{"formula": "monoclinic In₂Ga₂STe₃", "sg": "Pm, #6", "xc": "PET-MAD-S 1.6+D3(BJ) (machine-learned potential)", "V/N [Å³/atom]": 30.6}
{"formula": "hexagonal NbAgRu", "sg": "P6₃/mmc, #194", "xc": "hybrid DFT (HSE06)", "V/N [Å³/atom]": 16.0}
{"formula": "tetragonal Zn₂PBr", "sg": "I4̄2d, #122", "case": "[001] axis strained uniaxially by -1.5%", "xc": "r2SCAN+D3(BJ)-ATM", "E_strain [meV/atom]": 0.721, "σ (uniaxial, tension positive) [GPa]": -0.653}
{"formula": "tetragonal zinc indium telluride", "sg": "I4̄, #82", "xc": "hybrid DFT (HSE06)", "calculated minimum direct band gap [eV]": 1.693, "lab value": "smallest direct gap 1.87 eV (reflectivity)"}
{"formula": "trigonal Si₄Se₇S", "sg": "P3m1, #156", "xc": "r2SCAN+D3(BJ)", "E_form [eV atom⁻¹]": -0.43}
{"formula": "tetragonal Cs₂K₂Mg₄Bi₃Sb", "sg": "I4mm, #107", "xc": "DFT (LDA)", "E_form [eV atom⁻¹]": -0.61}
{"formula": "triclinic Mg₄Cd₂TeSe₅", "sg": "P1, #1", "xc": "DFT-PBEsol", "average electron effective mass [m₀]": 0.15}
{"formula": "rhombohedral CdZn₃Se₄", "sg": "R3m, #160", "case": "+2.4% (112̄0) biaxial strain", "xc": "evGW0@r2SCAN", "calculated bandgap energy [eV]": 1.81, "lab value": "CdZn3Se4 (alloy, F-43m): band gap 2.46 eV (film, 15 K, photoluminescence)"}
{"formula": "NaLi3S2", "sg": "P-4m2", "xc": "HSEsol", "calculated bandgap energy [eV]": 4.34}
{"formula": "Sr2AuAs", "sg": "Fm-3m", "xc": "PBEsol on HSE06 bands + spin-orbit coupling", "300 K electron mobility averaged over x, y and z [cm²/(V s)]": 350.6, "300 K hole mobility μp, avg. over crystal directions [cm²/(V s)]": 321.2}
{"formula": "monoclinic Sr₂MnCdO₂Se₂", "sg": "Cm, #8", "case": "constrained to the Sr₂MnZnO₂Se₂ lattice", "xc": "HSEsol", "total magnetic moment per atom [μB per atom]": 0.00}
{"formula": "triclinic ZnCdSb₂P₂", "sg": "P1, #1", "xc": "SG4", "ΔE_mix vs. C2 CdSbP and C2 ZnSbP [meV/atom]": 5.212}
{"formula": "tetragonal BaAlGa₂Si", "sg": "I4mm, #107", "xc": "PET-MAD-S 1.6 (machine-learned potential)", "shear modulus (VRH average) [GPa]": 30.09, "E_Hill [GPa]": 76.36, "elastic modulus C11 [GPa]": 77.24, "elastic modulus C12 [GPa]": 51.12, "elastic modulus C13 [GPa]": 35.44, "elastic modulus C33 [GPa]": 97.32}
{"formula": "orthorhombic ZrTa₃Si₂", "sg": "Fmm2, #42", "xc": "DFT (LDA)", "remark": "doubtful: it includes the strain energy of another functional's geometry", "E_form [eV atom⁻¹]": -0.62}
{"formula": "rhombohedral SrAlB₂O₆", "sg": "R3̄, #148", "xc": "hybrid DFT (HSE06)", "E_form [eV atom⁻¹]": -2.55}
{"formula": "cubic WPtAgAl", "sg": "F4̄3m, #216", "xc": "WC", "E_form [eV atom⁻¹]": 0.24}
{"formula": "RuRh2Pt", "sg": "P4/mmm", "xc": "DFT (r2SCAN)", "lattice parameter a [Å]": 2.695, "length of lattice vector c [Å]": 7.732, "density [g/cm³]": 14.84, "average distance from each atom to its closest neighbor [Å]": 2.661}
{"formula": "tetragonal Ba₂HfS₄", "sg": "I4/mmm, #139", "xc": "MACE-MPA-0 (machine-learned potential)", "E_form [eV atom⁻¹]": -1.93}
{"formula": "tetragonal HfCoNiSi₂", "sg": "I4̄m2, #119", "xc": "vdW-DF-C09", "total magnetic moment per atom [μB per atom]": 0.00}
{"formula": "TaRuFeZn", "sg": "F-43m", "xc": "PBEsol+SOC", "total magnetic moment per atom [μB per atom]": 0.18}
{"formula": "trigonal Na₂CaO₂", "sg": "P3̄m1, #164", "xc": "DFT-PBEsol", "wavenumber of the lowest-lying optical phonon at the Brillouin zone centre (negative if imaginary) [cm^-1]": 168.2, "mean high-frequency relative permittivity": 3.422, "average κL at 300 K [W/(m·K)]": 5.534, "lattice contribution to the thermal conductivity normal to the c axis at 300 K [W/(m·K)]": 5.842, "κL,c(300 K) [W/(m·K)]": 4.917, "average lattice thermal conductivity of the isotopically pure crystal at 300 K [W/(m·K)]": 5.547}
{"formula": "tetragonal WMo₂Cr", "sg": "P4/mmm, #123", "xc": "DFT-PBEsol", "elastic modulus C13 [GPa]": 184.0, "elastic modulus C33 [GPa]": 502.3, "elastic modulus C44 [GPa]": 99.92, "Poisson's ratio (Hill)": 0.311, "isotropic aggregate VP [km/s]": 6.069, "S-wave velocity of the polycrystalline material [km/s]": 3.176}
{"formula": "tetragonal HfRu₂Ga", "sg": "P4/mmm, #123", "xc": "rSCAN", "density of states N(E) averaged over approximately EF ± 0.2 eV [states/eV per atom]": 0.513, "average electron speed at the Fermi level [10⁵ m/s]": 4.754}
{"formula": "tetragonal Ti₅WIn₂", "sg": "I4/mmm, #139", "xc": "hybrid DFT (HSE06)", "calculated bandgap energy [eV]": 0.00}
{"formula": "trigonal Ru₃Si₂", "sg": "P3̄m1, #164", "xc": "DFT (LDA)", "E_form [eV atom⁻¹]": -0.33}
{"formula": "gamma-H₄NBr", "case": "[100] axis strained uniaxially by -0.75%", "xc": "rVV10", "V/N [Å³/atom]": 11.0, "lab value": "unstrained H4NBr (P4/nmm): volume 11.70 Å³/atom (diffraction)"}
{"formula": "trigonal CaMg₅Sb₄", "sg": "P3̄m1, #164", "case": "constrained to the CaMg₅As₄ lattice", "xc": "HSEsol", "calculated bandgap energy [eV]": 0.72}
{"formula": "tetragonal BaLu₂ZnSe₅", "sg": "I4/mcm, #140", "xc": "DFT-PBEsol", "hole conductivity effective mass (directional harmonic mean) [m₀]": 0.512, "shear modulus (VRH average) [GPa]": 28.87, "E_Hill [GPa]": 75.02, "elastic modulus C11 [GPa]": 92.06, "elastic modulus C12 [GPa]": 50.41}
{"formula": "SnGe4Si", "sg": "P3m1", "xc": "MS2", "E_form [eV atom⁻¹]": 0.07}
{"formula": "Al2BP3", "sg": "I-4m2", "case": "+4.5% shear strain between [001] and [110]", "xc": "r2SCANh", "calculated bandgap energy [eV]": 1.60}
{"formula": "BaCaBiAsO6", "sg": "R3", "xc": "DFT-PBEsol", "incompressibility [GPa]": 127}
{"formula": "CaMg5P4", "sg": "P-3m1", "xc": "SG4", "calculated minimum direct band gap [eV]": 1.906}